Ba2Ag3Ga [Pmm2, no. 25]; HSE12 (remark: without LO-TO splitting); highest optical phonon frequency at Γ: 158 1/cm
1T-palladium diselenide [P-3m1, no. 164], under uniaxial strain of +2% in the [0001] direction; r²SCAN (remark: without LO-TO splitting); highest optical phonon frequency at Γ: 233 1/cm [experiment: unstrained PdSe2 (orthorhombic puckered pentagonal layered, Pbca): highest zone-centre phonon 271.5 cm⁻¹ (300 K, Raman)]
Ga2AlPAs2 [I-4m2], at 0.5 GPa; GGA-PBEsol (remark: without LO-TO splitting); highest optical phonon frequency at Γ: 390 1/cm
vanadium monosulfide [P-6m2, no. 187]; r²SCAN (remark: without LO-TO splitting); highest optical phonon frequency at Γ: 408 1/cm
AlB4N5 [R3m], at 15 GPa; GGA-PBEsol (remark: without LO-TO splitting); highest optical phonon frequency at Γ: 1292 1/cm
Mg2YBiO6 [R3, no. 146]; GGA-PBEsol (remark: without LO-TO splitting); highest optical phonon frequency at Γ: 604 1/cm
K2CuIrH6 [P-3m1, no. 164], biaxially strained by +1% in the (0001) plane; PBEsol+SOC (remark: without LO-TO splitting); highest optical phonon frequency at Γ: 1940 1/cm
Cs3Au3P2 [R-3m]; r²SCAN (remark: without LO-TO splitting); highest optical phonon frequency at Γ: 309 1/cm
GaAl3P2Bi2 [R3m, no. 160], (0001) in-plane biaxial strain of +1.5%, no out-of-plane cell relaxation; r²SCAN (remark: without LO-TO splitting); highest optical phonon frequency at Γ: 420 1/cm
CaLaPdZn2 [Imm2, no. 44], biaxially strained by +1.2% in the (100) plane; SevenNet-l3i5 (machine-learned potential) (remark: without LO-TO splitting); highest optical phonon frequency at Γ: 203 1/cm
Sr2YBiO6 [C2/m]; MACE-MPA-0 (machine-learned potential) (remark: without LO-TO splitting); highest optical phonon frequency at Γ: 653 1/cm
Y3CoAl3Sn2 [P-62m]; HSE (remark: without LO-TO splitting); highest optical phonon frequency at Γ: 335 1/cm
Hf2MoAg [P4/mmm, no. 123]; GGA-PBEsol (remark: without LO-TO splitting); highest optical phonon frequency at Γ: 200 1/cm
CoSi2 [I4/mcm]; GGA-PBEsol (remark: without LO-TO splitting); highest optical phonon frequency at Γ: 435 1/cm
La5LuIn2N2 [I4/mmm]; r²SCAN (remark: without LO-TO splitting); highest optical phonon frequency at Γ: 397 1/cm
AlGa3NAs3 [Pm, no. 6]; MACE-MPA-0 (machine-learned potential) (remark: without LO-TO splitting); highest optical phonon frequency at Γ: 544 1/cm